ilmenite-type MnNiO3 (R-3), +4.5% uniaxial strain along [1-100] / HSE06 (remark: not the ground state) / theoretical bandgap energy 2.2 eV; vs expt.: MnNiO3 (rhombohedral, R-3): band gap 2.2 eV (nanostructure, UV-visible absorption)
orthorhombic ordered Cd<sub>0.5</sub>Zn<sub>0.5</sub>O (Pmc2<sub>1</sub>, #26), +1% uniaxial strain along [001] / PBE / cell volume per atom 14 A^3/atom
InSi2NbO8 (I-4m2) / vdW-DF-C09 / electron effective mass 1.55 m₀
tetragonal ordered Sc<sub>0.5</sub>In<sub>0.5</sub>N (P4/mmm, #123), +1% uniaxial strain along [001], other dimensions held / GW (G0W0 from PBE) / theoretical minimum direct band gap 1.667 eV
cubic indium (Pm-3m, #221) / RPBE+D3 / D(E) averaged from about 0.2 eV below to about 0.2 eV above E<sub>F</sub> 0.564 states/eV per atom / average electron speed at the Fermi level 13.06 10⁵ m/s / stiffness matrix element C11 74.05 GPa / stiffness matrix element C12 13.21 GPa / stiffness matrix element C44 -4.95 GPa
hexagonal AgAu<sub>2</sub>Sn (P-6m2, #187) / PBEsol (remark: without LO-TO splitting) / highest phonon wavenumber at q = 0 (without LO–TO splitting) 166 cm-1
SiGe (Cm), -3% biaxial strain in the (010) plane / GFN1-xTB (tight binding) / cell volume per atom 22 A^3/atom
orthorhombic Al<sub>3</sub>AsSb<sub>2</sub> (Imm2, #44) / revPBE+D3(BJ) / harmonic average of the effective mass of holes over crystal directions 0.209 m₀ / Hill shear modulus 32.48 GPa / Hill-averaged Young's modulus 83.01 GPa / Poisson's ratio (Voigt–Reuss–Hill average) 0.278 / empirically predicted hardness H<sub>V</sub> 4.904 GPa
trigonal Mg<sub>2</sub>O<sub>3</sub>Zn (P-3m1, #164), -1.2% uniaxial strain along [0001] / r2SCAN / lowest ω<sub>opt</sub>(Γ) (< 0 if imaginary) 147.6 cm-1 / mean clamped-ion dielectric constant 3.449 / orientationally averaged refractive index in the long-wavelength limit 1.857 / optical birefringence (extraordinary minus ordinary) -0.024
orthorhombic Pb<sub>2</sub>S<sub>2</sub>SnTe (Immm, #71), -1.5% biaxial strain in the (001) plane / mBJ / theoretical bandgap energy 0.3 eV
In2TeS (Ima2) / r2SCAN / distance from S to its farthest first-shell neighbor 2.497 Å
Cu2InGaTe4 (I-4), +3% uniaxial strain along [001] / PBEsol / a 6.012 Å / unit cell dimension c 12.54 Å / calculated density 6.022 g/cm3 / nearest-neighbor distance averaged over all atoms 2.599 Å / minimum first-shell coordination distance d<sub>min</sub> of Te 2.553 Å / distance from Te to its farthest first-shell neighbor 2.804 Å
Sr2BiTaO6 (Pmm2), at 8 GPa / PBEsol (remark: doubtful) / electron effective mass 1.34 m₀
rhombohedral antimony (R-3m, #166), at 3 GPa / PBEsol / cell volume per atom 28 A^3/atom; vs expt.: Sb (R-3m) at ambient pressure: volume 29.96 Å³/atom (4 K, diffraction)
orthorhombic Ba<sub>3</sub>F<sub>10</sub>Hf (Pmmm, #47) / BLYP / theoretical minimum direct band gap 5.250 eV
trigonal AgIn (P3m1, #156), -0.8% uniaxial strain along [0001] / r2SCAN / cell volume per atom 21 A^3/atom
rhombohedral GeMgSb<sub>2</sub> (R-3m, #166) / HSE06 / theoretical bandgap energy 0.0 eV
rhombohedral ordered Hf<sub>0.25</sub>Zr<sub>0.75</sub>O<sub>2</sub> (R-3m, #166) / PBEsol / harmonic average of the effective mass of holes over crystal directions 0.706 m₀
monoclinic AsCaO<sub>6</sub>V (Cm, #8), -0.5% biaxial strain in the (001) plane / r2SCAN / cell volume per atom 14 A^3/atom
hexagonal CoPd (P-6m2, #187), -0.75% uniaxial strain along [0001] / MACE-MPA-0 (machine-learned potential) / cell volume per atom 13 A^3/atom
InAlO3 (R3c) / LDA / theoretical bandgap energy 2.4 eV
cubic iron monoaluminide (Pm-3m, #221), +1.6% biaxial strain in the (001) plane, other dimensions held / PBEsol / D(E) averaged from about 0.2 eV below to about 0.2 eV above E<sub>F</sub> 1.153 states/eV per atom / average electron speed at the Fermi level 2.951 10⁵ m/s / spin polarization around the Fermi energy -76.33 % / maximum local spin moment 0.771 Bohr magnetons; vs expt.: unstrained FeAl (Pm-3m): ordered moment 0 μB (for Fe)
wurtzite AlAs (P63mc), -2% biaxial strain in the (10-10) plane / GW (G0W0 from PBE) / theoretical bandgap energy 2.1 eV; vs expt.: unstrained AlAs (F-43m): band gap 2.16 eV
Lu4NiP (P4/mcc) / PBE / formation energy per atom -0.6 eV/atom